Calculated properties

Within hybrid DFT (HSE06), Tl2Ag2Mo9Se11 (C2/c) is found to have a volume per atom of 22 Å³ per atom.
Within r²SCAN+rVV10, cupric telluride (CuTe) (Fm-3m) is found to have a volume per atom of 20 Å³ per atom. In experiments on CuTe (Pmmn), the volume is 22.45 Å³/atom (diffraction).